Computed values

| Formula | Symmetry | Case | Functional | Result | measured |
|---|---|---|---|---|---|
| Au2SnBi | P3m1 | - | r2SCAN+D3(BJ) | density of states within about 0.4 eV of the Fermi level 0.389 states/eV per atom | - |
| ZrPt7 | Fm-3m | [111] axis strained uniaxially by +1.5% | EAM (force field) | volume 16.2 Å³/atom | - |
| NaAg3HfTe4 | P-43m | ε = +2.4% along [001], all other strain components zero | PBEsol0 | calculated smallest direct gap 3.537 eV | - |
| Ti2Pd3NiGe3 | Amm2 | biaxially strained by -1.5% in the (001) plane | PET-MAD-S 1.6 (machine-learned potential) | volume 14.9 Å³/atom | - |
| Zr2Si3C5 | I-4m2 | - | r²SCAN | volume 12.6 Å³/atom | - |
| La3Mn2O7 | I4/mmm | - | HSE06 | net magnetic moment 0.75 μB/atom | - |
| C4H11NO2 | P21/c | - | CHGNet 0.3.0+D3(BJ) (machine-learned potential) | volume 7.3 Å³/atom | volume = 7.95 Å³/atom (200 K, diffraction) |
| Tl2RhF6 | Fm-3m | - | r²SCAN | net magnetic moment 0.11 μB/atom | - |
| In | I4/mmm | +2% uniaxial strain along [001] | PET-OMat-S (machine-learned potential) | volume 27.5 Å³/atom | unstrained In (I4/mmm): volume = 25.49 Å³/atom (diffraction) |
| Sc2Ti2Ni7Pd5 | I-42m | - | PBEsol | density of states within about 0.4 eV of the Fermi level 0.752 states/eV per atom | - |
| YCo | Cmcm | ε = -3% along [100], all other strain components zero | PBEsol | density of states within about 0.2 eV of the Fermi level 0.854 states/eV per atom; mean Fermi velocity 1.743 10⁵ m/s; energy relative to the unstrained cell 5.859 meV/atom; uniaxial stress, positive in tension -3.257 GPa | - |
| Pt10NiPd | P2/m | - | optB86b-vdW | density of states within about 0.4 eV of the Fermi level 1.205 states/eV per atom; spin polarisation near the Fermi level -5.12 %; largest spin moment on one atom 0.463 μB | - |
| ordered Sn1.5GeSi0.5N4 | R3m | [1-100] axis strained uniaxially by +1% | PBEsol | volume 11.3 Å³/atom | - |
| Ga2Al2B3As7 | R3m | under 10 GPa | HSE06 | calculated band gap 0.92 eV | - |
| MgIn2Se4 | I-4 | - | optPBE-vdW | elastic constant C33 41.95 GPa; elastic constant C44 21.83 GPa; Poisson's ratio (Hill average) 0.276; longitudinal speed of sound in a polycrystal 3.244 km/s; transverse speed of sound in a polycrystal 1.804 km/s; elastic Debye temperature 193.4 K | - |
| RbTaO3 | Pm-3m | in the unit cell of KTaO3 | r2SCAN0 | calculated smallest direct gap 4.989 eV | - |